DFT results

Zr3Sn in P63/mmc | hybrid DFT (HSE06) | atomic volume: 22.2 A^3/atom [experiment: Zr3Sn (Pm-3n): volume 22.31 Å³/atom (diffraction)]
cubic CrRu$_{2}$Ga in Fm$\bar{3}$m | hybrid DFT (HSE06) (remark: doubtful) | magnetic moment per atom: 0.45 μB/atom
orthorhombic TiSi$_{3}$C$_{4}$ in Pmm2, -0.5% equibiaxial strain in (001) | DFT (r2SCAN) | energy difference ΔE with respect to the unstrained lattice: 0.617 meV/atom | average of the two in-plane principal stresses (tension taken as positive): -1.807 GPa
tetragonal BaRhSnGe$_{2}$ in I4mm, using the BaNiSnGe$_{2}$ cell parameters | DFT (LDA) | N(E) within ~0.2 eV of E$_{F}$: 0.359 states/eV per atom
Cd4S3Te in P-4m2 | vdW-DF2 | E$_{form}$: -0.66 eV atom⁻¹
trigonal zinc monosulfide in P3m1, (10$\bar{1}$0)-plane biaxial strain: -1.5%, cell clamped out of plane | PET-OMAD-S+D3(BJ) (machine-learned potential) | energy difference ΔE with respect to the unstrained lattice: 5.087 meV/atom | average of the two in-plane principal stresses (tension taken as positive): -3.013 GPa
monoclinic InAlSe$_{3}$ in C2/m, 1.5 GPa | SevenNet-l3i5+D3(BJ) (machine-learned potential) | atomic volume: 24.4 A^3/atom
trigonal Rh$_{3}$CoGa$_{2}$ in P$\bar{3}$m1 | hybrid DFT (HSE06) | atomic volume: 13.4 A^3/atom
ZrNbMoN3 in P6322 | HISS | atomic volume: 10.7 A^3/atom
tetragonal CaLa$_{2}$Cu in P4/mmm | DFT (PBEsol) | basal-plane ρλ: 15.38 10⁻¹⁶ Ω m² | bulk resistivity × MFP, c direction: 25.64 10⁻¹⁶ Ω m² | Poisson's ratio (Voigt–Reuss–Hill average): 0.295 | speed of sound (longitudinal, polycrystalline): 3.146 km/s | polycrystalline transverse sound velocity: 1.698 km/s | Θ$_{D}$ (elastic): 179.7 K
monoclinic Sr$_{2}$P$_{2}$O$_{2}$S$_{3}$ in C2/m | hybrid DFT (HSE06) | E$_{form}$: -1.51 eV atom⁻¹
tetragonal Rb$_{2}$AsI$_{5}$ in I4mm | DFT (r2SCAN) | mass density: 3.887 g/cm³ | average nearest-neighbour interatomic distance: 3.075 Å | unit-cell parameter a: 8.595 Å | c lattice constant: 10.18 Å | average I-site bond length (first coordination sphere): 2.823 Å
tetragonal ordered InAs$_{0.25}$P$_{0.25}$Sb$_{0.5}$ in I$\bar{4}$, uniaxial [001] strain of +2%, laterally clamped | DFT (r2SCAN) | average nearest-neighbour interatomic distance: 2.670 Å | shortest bond length from P to its first coordination sphere: 2.601 Å | first-shell P bond distance (max.): 2.601 Å
tetragonal ordered Ge$_{0.5}$Si$_{0.5}$C in P$\bar{4}$m2, +1.2% equibiaxial strain in (001) | PBE0 | calculated E$_{g}$ (direct): 3.430 eV
tetragonal gallium orthoniobate in I$\bar{4}$ | PBEsol+U | atomic volume: 23.7 A^3/atom [experiment: GaNbO4 (C2): volume 12.59 Å³/atom (diffraction)]
SrMgZn2 in R-3m, on the lattice of SrMgCu2 | hybrid DFT (HSE06) | N(E) within ~0.2 eV of E$_{F}$: 0.444 states/eV per atom | mean Fermi velocity ⟨v$_{F}$⟩: 6.292 10⁵ m/s
SrCaNCl in P-6m2 | DFT (PBEsol) | m$_{e}$*: 0.70 m₀
hexagonal SrNi$_{2}$Cu$_{3}$ in P6/mmm | DFT (PBEsol) | bulk resistivity × MFP, c direction: 14.54 10⁻¹⁶ Ω m² | Poisson's ratio (Voigt–Reuss–Hill average): 0.303 | speed of sound (longitudinal, polycrystalline): 4.901 km/s | polycrystalline transverse sound velocity: 2.605 km/s | Θ$_{D}$ (elastic): 355.1 K
tetragonal InPtPd$_{2}$ in P4/mmm | DFT (PBEsol) | direction-averaged ρλ: 9.992 10⁻¹⁶ Ω m² | basal-plane ρλ: 11.17 10⁻¹⁶ Ω m² | bulk resistivity × MFP, c direction: 8.253 10⁻¹⁶ Ω m² | Poisson's ratio (Voigt–Reuss–Hill average): 0.361 | speed of sound (longitudinal, polycrystalline): 4.411 km/s | polycrystalline transverse sound velocity: 2.054 km/s
hexagonal SrMgGa$_{4}$ in P$\bar{6}$m2 | AM05 | N(E) within ~0.2 eV of E$_{F}$: 0.285 states/eV per atom
hexagonal Ti$_{4}$SnPN$_{2}$ in P$\bar{6}$m2 | DFT (r2SCAN) | atomic volume: 13.2 A^3/atom
monoclinic TaWB$_{2}$ in C2 | MS0 | atomic volume: 10.6 A^3/atom
orthorhombic ordered WGe$_{0.5}$Si$_{1.5}$ in Amm2 | MS-PBEl | atomic volume: 13.8 A^3/atom
trigonal Ti$_{3}$Mo$_{2}$Si$_{3}$C$_{8}$ in P3m1 | DFT (r2SCAN) | atomic volume: 12.0 A^3/atom
monoclinic ordered Cd$_{0.5}$Zn$_{0.5}$Se$_{0.25}$S$_{0.75}$ in C2 | PET-OMAD-S (machine-learned potential) | atomic volume: 22.6 A^3/atom
Zn4S2SeTe in I-4 | optB88-vdW | hole effective mass (harmonic mean over directions): 0.289 m₀
tetragonal sodium zinc arsenate in I$\bar{4}$, uniaxial strain ε = -1% along [100] | hybrid DFT (HSE06) | calculated E$_{g}$ (direct): 5.223 eV
hexagonal BaAu$_{2}$ in P6/mmm | DFT (r2SCAN) | E$_{form}$: -0.82 eV atom⁻¹
monoclinic Ti$_{4}$NO in P2/m | MACE-MPA-0 (machine-learned potential) | lowest optical phonon frequency at Γ (imaginary shown as negative): 160.2 cm⁻¹
Ag4TiTe2S2 in C2 | hybrid DFT (HSE06) | atomic volume: 26.0 A^3/atom
MoSi2C3 in P63mc | r2SCAN+SOC | atomic volume: 11.2 A^3/atom
tetragonal zirconium(II) hydride | OFR2 | N(E) within ~0.4 eV of E$_{F}$: 0.228 states/eV per atom